{"compound": "C3 N6 Y2", "space_group": "C2/m, no. 12", "system": "Se_N (site 3 of 3), 1 out of 18", "method": "LDA", "net spin moment of the cell [μB]": 1, "largest spin moment on one atom [μB]": 0.116}
{"compound": "Pt2CuAl", "space_group": "Pmmm", "system": "Li substituting for Cu, 1 in 8", "method": "r2SCAN+rVV10", "density of states within about 0.4 eV of the Fermi level [states/eV per atom]": 0.234}
{"compound": "O2 Sr1 Zn1 (10-10) surface", "space_group": "P3121, no. 152", "system": "16.3 Å thin film", "method": "LDA", "calculated band gap [eV]": 2.2, "measured": "O2 Sr1 Zn1 (Pnma): band gap 3.95 eV (nanostructure, optical absorption edge)"}
{"compound": "Cd3 Mg2 S1 Se4", "space_group": "R3m, no. 160", "method": "TASK", "electron effective mass [electron masses]": 0.21}
{"compound": "Cd3 Se5 Te1 Zn3", "space_group": "P3m1, no. 156", "method": "r²SCAN", "lattice constant a [Å]": 4.214, "lattice constant c [Å]": 20.86}
{"compound": "delafossite PdCoO2", "method": "PBEsol+DMFT", "largest lasting moment of a d shell in the paramagnet [μB]": 0.088, "largest instantaneous moment of a d shell [μB]": 1.030}
{"compound": "Co1 Hf3 Nb3 Sb2", "space_group": "P-62m, no. 189", "method": "LDA", "density of states within about 0.4 eV of the Fermi level [states/eV per atom]": 0.606}
{"compound": "Ga2B5N6As", "space_group": "Cm", "method": "GGA-PBEsol", "density of states within about 0.4 eV of the Fermi level [states/eV per atom]": 0.026}
{"compound": "LaFe", "space_group": "R-3m", "system": "(11-20) surface, 7.9 Å film", "method": "HSEsol", "calculated band gap [eV]": 0.0}
{"compound": "Ga1 La2 Ni1 Si2", "space_group": "Imm2, no. 44", "method": "r²SCAN", "remark": "doubtful: it includes the strain energy of another functional's geometry", "formation energy [eV per atom]": -0.8}
{"compound": "Bi1 Mg7 Te8", "space_group": "Cm, no. 8", "system": "two dopants in close proximity", "method": "GGA-PBEsol", "calculated widest gap near the Fermi level [eV]": 0.831, "calculated gap between filled and empty levels [eV]": 0.831}
{"compound": "La3Ni2Si3", "space_group": "Cmcm", "method": "GGA-PBEsol", "lowest optical phonon at the zone centre (negative if imaginary) [cm⁻¹]": 45.58}
{"compound": "Ag4 Ga3 In1 La2", "space_group": "P-4m2, no. 115", "system": "Sn_In, 1 out of 4", "method": "r2SCAN+SOC", "remark": "doubtful: it includes the strain energy of another functional's geometry", "substitution energy [eV]": -0.1}
{"compound": "Ag1 Nb1 Pd14", "space_group": "P4/mmm, no. 123", "method": "MS1", "density of states within about 0.4 eV of the Fermi level [states/eV per atom]": 1.061}
{"compound": "Ru1 Zr4", "space_group": "I4/m, no. 87", "method": "PET-OMAD-S (machine-learned potential)", "formation energy [eV per atom]": -0.3}
{"compound": "Al12 Fe3 Ru1", "space_group": "Amm2, no. 38", "method": "GGA-PBEsol", "calculated band gap [eV]": 0.0}
{"compound": "chalcopyrite CuAlSe2", "system": "Nb_Cu, 1 out of 10", "method": "HSE", "calculated widest gap near the Fermi level [eV]": 0.825, "calculated gap between filled and empty levels [eV]": 0.465, "net spin moment of the cell [μB]": 4, "largest spin moment on one atom [μB]": 2.264, "measured": "undoped CuAlSe2 (I-42d): band gap 2.6 eV"}
{"compound": "CdI2-type ZrTe2", "system": "Cr_Zr, 1 out of 9", "method": "r2SCAN+rVV10", "density of states within about 0.4 eV of the Fermi level [states/eV per atom]": 0.224, "spin polarisation near the Fermi level [%]": 5.28, "net spin moment of the cell [μB]": 2.866, "largest spin moment on one atom [μB]": 3.215}
{"compound": "Ba1 Bi1 Ge1 Pt2", "space_group": "P21/m, no. 11", "method": "r²SCAN", "volume [Å³ per atom]": 24}
{"compound": "In4Ga3Sb7", "space_group": "Cm", "system": "neutral Ga vacancy (site 1 of 3), 42-atom cell", "method": "LDA", "net spin moment of the cell [μB]": 0.945, "largest spin moment on one atom [μB]": 0.227}
{"compound": "CuBC4N4", "space_group": "P-43m", "system": "Re substituting for Cu, 1 in 4", "method": "r²SCAN", "remark": "doubtful", "largest spin moment on one atom [μB]": 0.496}
{"compound": "Sn2WMo2S10", "space_group": "Cm", "system": "sheet, 1 layer", "method": "r2SCAN+D3(BJ)", "electron affinity [eV]": 5.5}
{"compound": "ilmenite-type ZnGeO3 (10-11) surface", "space_group": "R-3, no. 148", "system": "8.2 Å thin film", "method": "r2SCAN+D3(BJ)", "electron affinity [eV]": 5.0}
{"compound": "TiMn2Sb", "space_group": "Fm-3m", "system": "neutral Sb vacancy, 32-atom cell", "method": "PBEsol+DMFT", "largest lasting moment of a d shell in the paramagnet [μB]": 3.050, "largest instantaneous moment of a d shell [μB]": 3.337}
{"compound": "In2S3", "space_group": "R-3c", "system": "Pt substituting for In, 1 in 12", "method": "PET-OMat-S+D3(BJ) (machine-learned potential)", "substitution energy [eV]": 1.3}
{"compound": "Tl4PbTe3", "space_group": "I4/mcm", "system": "Sb substituting for Te (8-fold site), 1 in 12", "method": "BLYP", "remark": "doubtful: it includes the strain energy of another functional's geometry", "substitution energy [eV]": 1.5}
{"compound": "VRh2Ga", "space_group": "P4/mmm", "system": "(110) surface, 3.9 Å film", "method": "HSE", "remark": "doubtful: it includes the strain energy of another functional's geometry", "surface energy [J/m²]": 2.2}
{"compound": "Cu1 Ga1 Pt4 (100) surface", "space_group": "C2/m, no. 12", "system": "16.5 Å thin film", "method": "r2SCAN+SOC", "work function [eV]": 5.6}
{"compound": "PdPb2", "space_group": "I4/mcm", "system": "(100) surface, 13.8 Å film", "method": "r²SCAN", "density of states within about 0.2 eV of the Fermi level [states/eV per atom]": 0.526}
{"compound": "Al8 As7 Cd2 P1 S2", "space_group": "Pm, no. 6", "method": "MS0", "hole mass (harmonic mean over directions) [m_e]": 0.352, "median energy of the optical transitions [eV]": 5.234}
{"compound": "Co3Pt4Ni2", "space_group": "C2/m", "method": "HSE", "density of states within about 0.2 eV of the Fermi level [states/eV per atom]": 0.263, "spin polarisation near the Fermi level [%]": -20.70, "largest spin moment on one atom [μB]": 2.410}
{"compound": "VMo4Ge3", "space_group": "I4/mcm", "system": "(101) surface, 8.7 Å film", "method": "HSE", "remark": "doubtful: it includes the strain energy of another functional's geometry", "surface energy [J/m²]": 2.0}